Simulation summary

According to DFT (r2SCAN), NiCaSi₂ [P6₃/mmc, No. 194] has a D(E) averaged from about 0.2 eV below to about 0.2 eV above EF of 0.293 states/eV per atom.
Experimentally, Mn2AlB2 (Cmmm) has an ordered moment of 0.71 μB (for Mn, at 1.6 K, by neutron diffraction). At the hybrid DFT (HSE06) level, manganese aluminium boride MAB phase (remark: doubtful: the run may have ended in a false, metastable or unconverged electronic or spin state) shows a D(E) averaged from about 0.2 eV below to about 0.2 eV above EF of 0.102 states/eV per atom, a spin polarization near the Fermi level of 99.25 % and a largest local magnetic moment (spin contribution) of 0.624 μ_B.
According to vdW-DF, CoSc₅ [C2/m, No. 12] (-0.5% equibiaxial strain in (001)) has a D(E) averaged from about 0.2 eV below to about 0.2 eV above EF of 1.362 states/eV per atom.
At the BEEF-vdW level, Ga₄Ba₃Ge₂ [C2/m, No. 12] (+1.5% equibiaxial strain in (001)) shows a D(E) averaged from about 0.2 eV below to about 0.2 eV above EF of 0.434 states/eV per atom.
At the DFT (r2SCAN) level, Fe₂MoB₄ [Immm, No. 71] (+1% equibiaxial strain in (001)) shows a D(E) averaged from about 0.2 eV below to about 0.2 eV above EF of 0.446 states/eV per atom, a spin polarization near the Fermi level of -25.14 %, a largest local magnetic moment (spin contribution) of 1.492 μ_B, a strain energy Es of 2.919 meV per atom and an average in-plane stress (σxx + σyy)/2 (tensile > 0) of 5.688 GPa.
At the hybrid DFT (HSE06) level, AlAu [P2₁/m, No. 11] (+0.5% uniaxial strain parallel to [001]) shows a D(E) averaged from about 0.2 eV below to about 0.2 eV above EF of 0.199 states/eV per atom.
According to MS0, T′-lanthanum copper oxide (+0.8% equibiaxial strain in (100)) has a D(E) averaged from about 0.2 eV below to about 0.2 eV above EF of 0.103 states/eV per atom.
According to r2SCAN+SOC, HfMnRhFe [F-43m] has a D(E) averaged from about 0.2 eV below to about 0.2 eV above EF of 1.014 states/eV per atom, a largest local magnetic moment (spin contribution) of 3.683 μ_B and a largest absolute orbital contribution to an atom's magnetic moment of 0.052 μ_B.